{"formula": "Pd3Co3Si2", "sg": "#47", "xc": "SevenNet-l3i5 (machine-learned potential)", "remark": "without LO-TO splitting", "highest zone-center phonon [cm-1]": 296}
{"formula": "ordered Hg0.2Cd0.8S", "sg": "#160", "xc": "PET-OMat-S (machine-learned potential)", "remark": "without LO-TO splitting", "highest zone-center phonon [cm-1]": 280}
{"formula": "rutile-type zirconium dioxide", "experimental value": "ZrO2 (monoclinic, P21/c): highest zone-centre phonon 753 cm⁻¹ (powder, Raman spectroscopy)", "xc": "DFT-PBE", "remark": "without LO-TO splitting", "highest zone-center phonon [cm-1]": 749}
{"formula": "rock-salt NaBr", "sg": "Fm-3m", "experimental value": "NaBr (Fm-3m): highest zone-centre phonon 135 cm⁻¹ (film, far-infrared transmission)", "xc": "PET-OMat-S+D3(BJ) (machine-learned potential)", "remark": "without LO-TO splitting", "highest zone-center phonon [cm-1]": 147}
{"formula": "1T-platinum diselenide", "sg": "#164", "case": "(0001) biaxial strain, ε = +2.4%", "xc": "vdW-DF-C09", "remark": "without LO-TO splitting", "highest zone-center phonon [cm-1]": 209}
{"formula": "ScLuF6", "sg": "#10", "xc": "SevenNet-l3i5 (machine-learned potential)", "remark": "without LO-TO splitting", "highest zone-center phonon [cm-1]": 481}
{"formula": "cubic perovskite BaMoO3", "sg": "#221", "case": "at 5 GPa", "xc": "DFT-PBE", "remark": "without LO-TO splitting", "highest zone-center phonon [cm-1]": 552}
{"formula": "rock-salt zirconium mononitride", "case": "under uniaxial strain of -2.4% in the [110] direction", "xc": "optB88-vdW", "remark": "without LO-TO splitting", "highest zone-center phonon [cm-1]": 501}